Al₂RhLi [Fm-3m, No. 225] by r2SCAN+rVV10 => volume per atom 13.4 Å³ per atom; vs experiment: volume = 13.35 Å³/atom (diffraction)
AlZrAu₂ [Fm-3m, No. 225] by r2SCAN+rVV10 => rigidity modulus 21 GPa, tensile modulus 61 GPa
CrCa₁₅S₁₆ [I4/mmm, No. 139], species: O2 by r2SCAN meta-GGA => −ΔE_rxn for O₂ uptake 5.72 eV per molecule, first-step O₂ uptake by mass 2.2 %
Ce₂AsSe [P4/mmm, No. 123] by r2SCAN+rVV10 (remark: the magnetic order is undecided) => maximum local magnetic moment 1.04 μB, magnetisation μ0M 0.00 T, unsigned degree of spin polarisation at EF 0.0 %, energy change from FM to the most stable non-FM ordering -3.3 meV per magnetic atom
FeCa₁₅S₁₆ [I4/mmm, No. 139] by r2SCAN meta-GGA => rigidity modulus 43 GPa, tensile modulus 104 GPa
Mg26CoO27 [Fm-3m] by r2SCAN meta-GGA (remark: the magnetic order is undecided) => net magnetization 0.06 μB/atom
Sr2CuO2Cl [R-3m], (0001) surface by r2SCAN+rVV10 => surface energy σ 0.68 J/m2
SnLa₂Te [P4/mmm, No. 123], (2 1 0) slab by r2SCAN+rVV10 => surface energy σ 0.88 J/m2
ReSc₂Li [Fm-3m, No. 225] by r2SCAN meta-GGA => formation energy from the elements 0.02 eV/atom
D022-scandium trialuminide by r2SCAN+rVV10 => volume per atom 17.5 Å³ per atom
GaBaSiH [P3m1, No. 156], (11-20) slab by r2SCAN+rVV10 => E_vac − E_VBM 3.64 eV
D022 Ni₃Ta by r2SCAN+rVV10 => volume per atom 11.9 Å³ per atom; vs experiment: volume = 12.26 Å³/atom (diffraction)
Ba2CuO2I [R-3m] by r2SCAN+rVV10 => ρ 5.03 g/cc, energy above the lowest-energy combination of other phases 8 meV atom⁻¹, cohesive energy (E_coh) 4.78 eV/atom
AlGa₁₅N₁₆ [P3m1, No. 156] by r2SCANh => net magnetization 0.00 μB/atom
Au₂Sc [I4/mmm, No. 139], (1 1 2) slab by r2SCAN meta-GGA => work function Φ 3.51 eV
Sn₂RhCa [Cmcm, No. 63], (0 2 1) slab by r2SCAN+rVV10 => work function Φ 3.56 eV